Computed values

Formula & Symmetry & Case & experiment & Functional & Remark & Volume [Å3/atom] \\
\hline
orthorhombic SiSe2 & Ibam & +0.5% biaxial strain in the (100) plane & unstrained SiSe2 (Ibam): volume 28.28 Å³/atom (diffraction) & DFT (LDA) & - & 26.5 \\
olivine MgLiPO$_4$ & - & - & volume 10.05 Å³/atom (diffraction) & DFT-PBEsol & - & 10.0 \\
GaNi$_3$Mg$_2$ & R$\bar{3}$m & +1.5% strain applied along the [1$\bar{1}$00] axis & - & DFT-PBEsol & - & 13.6 \\
C54 TiSi$_2$ & - & +1% strain applied along the [001] axis & unstrained TiSi2 (Fddd): volume 14.14 Å³/atom (diffraction) & DFT-PBEsol & - & 13.9 \\
BaAl4 & I4/mmm & - & - & optB88-vdW & - & 24.1 \\
ordered Mg$_{0.5}$Zn$_{0.5}$O & P$\bar{4}$m2 & (001) biaxial strain, ε = -2% & - & DFT-PBE & - & 12.1 \\
Sr2AgCrO4 & P4/mmm & - & - & PET-OMat-S (machine-learned potential) & not the ground state & 14.9 \\
AgMg$_{14}$Sb & P$\bar{6}$m2 & +2% strain applied along the [0001] axis & - & DFT-PBEsol & - & 22.0 \\
GeAs$_2$S$_2$Te$_2$ & I$\bar{4}$m2 & - & - & DFT-PBEsol & - & 23.9 \\
GeSi$_5$ & C2/m & - & - & PET-OMat-S (machine-learned potential) & - & 20.9 \\
ZrWN2 & R-3m & - & - & PW91 & - & 11.1 \\
rock-salt YN & Fm-3m & - & volume 14.50 Å³/atom (diffraction) & DFT-PBEsol & - & 14.2 \\